Simulation summary

Within r²SCAN, FePtCu2 [I4/mmm] is found to have a nearest-neighbour Cu–Cu distance of 2.59 Å and a closest Fe–Pt contact distance of 2.59 Å.
Within r²SCAN, Ba2LaBiO6 [R-3] is found to have a Vzz at the O nucleus of 7.70 ×10²¹ V/m², an asymmetry parameter η of the O EFG tensor of 0.20, a size of the O NMR quadrupolar coupling CQ of 4.77 MHz and a highest nuclear quadrupole resonance frequency of oxygen of 1.42 MHz.
ZrI2 [P-1] was studied in r2SCAN+rVV10, where its hole density-of-states effective mass equals 9.4 m_0, its VB effective density of states at 300 K equals 7.3e+20 cm^-3 and its splitting between the top valence band and the next same-spin band equals 0.00 eV.
Within HSE06, monoclinic BiCmCl6 [C2] is found to have a theoretical band-gap energy of 5.00 eV.
Within r2SCAN+rVV10, BiSeI [Pnma] is found to have an electron effective mass along the b axis of 0.22 m_0, an electron effective mass me* along the c direction of 0.37 m_0 and an electron effective mass along a of 0.80 m_0.
Ca2LaAu2 [P4/mbm] was studied in r²SCAN, where its cell volume per atom equals 28.0 Å3/atom.
orthorhombic Pd8GaSb2 [Immm] was studied in r²SCAN, where its mean imaginary dielectric constant ε₂ due to interband transitions at wavelengths of 800 to 2500 nm equals 41.
Within r²SCAN, rhombohedral CsTl2Sc3F12 [R-3m] is found to have a closest Sc–F contact distance of 1.98 Å, a closest Tl–F contact distance of 2.51 Å and a closest Cs–F contact distance of 2.99 Å.
Within r²SCAN, tetragonal BaRh2Zn2 [I4/mmm] is found to have a CIELAB lightness L* of 76, a CIE 1976 a* coordinate of -2, a b* of 0.00 and a CIELAB chroma C* of 2.
Ag2ZrSn [P4/mmm] was studied in r²SCAN, where its number of electrons in occupied 5p states per Sn atom equals 3.0 and its mean energy of the filled tin 5p states measured from the Fermi level equals -2.88 eV.
Within r²SCAN, tetragonal CaSc4Ga5 [P4/mmm] is found to have a cell volume per atom of 19.6 Å3/atom.
hexagonal Nb2V3Pt [P63/mmc] was studied in r²SCAN, where its density of states at the Fermi level with spin-orbit coupling equals 0.96 per eV per atom and its cohesive energy including spin-orbit coupling equals 5.65 eV per atom.
Within r2SCAN+SOC, Cs2W(O2)4 [P21/c] is found to have a spin splitting of the valence band of 0.00 meV, a VB spin-splitting coefficient α of 0.00 eV Å, a CB spin splitting of 0.00 meV and a conduction-band spin-splitting constant α of 0.00 eV Å.
Within r2SCAN+rVV10, orthorhombic K3Na2SnP3 [Cmce] is found to have a VBM-referenced center of mass of the occupied P 3p partial DOS of -1.14 eV.
monoclinic AuSnTe4 [P2/m] was studied in r2SCAN+rVV10, where its cell volume per atom equals 32.0 Å3/atom.
Within r2SCAN+rVV10, triclinic C16H10CdN6S2 [P-1] is found to have an effective electron mass at 16° to the a direction of 4.0 m_0 and a me* at 14° from b of 14 m_0.
triclinic C9H12N8 [P-1] was studied in r2SCAN+rVV10, where its average volume of carbon atoms by Bader partitioning equals 7.6 Å^3, its average volume of hydrogen atoms by Bader partitioning equals 4.7 Å^3 and its average volume of nitrogen atoms by Bader partitioning equals 16.7 Å^3.
monoclinic Ni3Sb2Se2 [C2/m] was studied in r²SCAN, where its closest Ni–Se contact distance equals 2.41 Å and its closest Ni–Sb contact distance equals 2.58 Å.
NaSb2 [C2/m] was studied in r2SCAN+rVV10 shifted to the HSE06 gap, where its n (λ = 589 nm, E at 7° to c) equals 3.79, its refractive index at 589 nm for light polarized almost perpendicular to the bc plane equals 4.63 and its refractive index nb at 589 nm equals 5.15.
monoclinic RhPd3B2 [C2/m] was studied in r²SCAN, where its mean imaginary dielectric constant ε₂ due to interband transitions at wavelengths of 800 to 2500 nm equals 30.
Within r2SCAN+rVV10 shifted to the HSE06 gap, monoclinic CoSCl [C2/m] is found to have a refractive index at 589 nm normal to the bc plane of 2.58, a nc(589 nm) of 3.21 and a refractive index nb at 589 nm of 3.21.
Within r²SCAN, cubic Cs2RbCrH6 [Fm-3m] is found to have a number of electrons in occupied 1s states per H atom of 1.4 and a VBM-referenced center of mass of the occupied H 1s partial DOS of -1.51 eV.
Within r²SCAN, TiCrCo [Imma] is found to have a size of the Cr NMR quadrupolar coupling CQ of 9.47 MHz, a highest nuclear quadrupole resonance frequency of chromium of 5.45 MHz, a Vzz at the Co nucleus of -3.45 ×10²¹ V/m², an asymmetry parameter η of the Co EFG tensor of 0.85, a size of the Co NMR quadrupolar coupling CQ of 35.1 MHz and a highest nuclear quadrupole resonance frequency of cobalt of 6.94 MHz.
orthorhombic Cs3ReO5 [Cmcm] was studied in r2SCAN shifted to the HSE06 gap, where its refractive index n (λ → ∞) equals 1.88, its high-frequency dielectric constant equals 3.53, its index of refraction at 589 nm equals 1.93, its Δn (long-wavelength limit) equals 0.160, its birefringence at 589 nm equals 0.194 and its Abbe's number equals 23.
Within r²SCAN, MoAl12 [Im-3] is found to have an average volume of molybdenum atoms by Bader partitioning of 32.3 Å^3 and an average volume of aluminum atoms by Bader partitioning of 15.1 Å^3.
Within r²SCAN, orthorhombic MgIn14Sn [Amm2] is found to have a density of electronic states at εF of 0.41 per eV per atom.
orthorhombic SrSi [Pnma] was studied in r²SCAN, where its cell volume per atom equals 27.6 Å3/atom. In the lab, SrSi (Cmcm) shows a volume of 27.64 Å³/atom (diffraction).
hexagonal AuZr4N3 [P63/mmc] was studied in r²SCAN, where its density of states at the Fermi level with spin-orbit coupling equals 0.37 per eV per atom.
monoclinic KTl2NpCl8 [P2/m] was studied in r2SCAN+rVV10, where its total magnetic moment per atom equals 0.17 μB per atom.
cubic AgPt2Se4 [Fd-3m] was studied in r²SCAN, where its interband ε2 at 0.5 eV equals 26, its interband ε2 at 0.75 eV equals 8.6, its interband ε2 at 1 eV equals 6.6, its interband ε2 at 1.25 eV equals 3.7, its interband ε2 at 1.5 eV equals 7.7 and its interband ε2 at 2 eV equals 13.
Within r2SCAN+rVV10, C10H6N2O4S [P-1] is found to have a cell volume per atom of 10.3 Å3/atom. When C10H6N2O4S (P-1) is measured, the volume is 11.03 Å³/atom (293 K, diffraction).
Within r²SCAN, monoclinic Ga4Sn [C2/m] is found to have a ρλ product along the least favorable axis of 15.6 ×10⁻¹⁶ Ω m².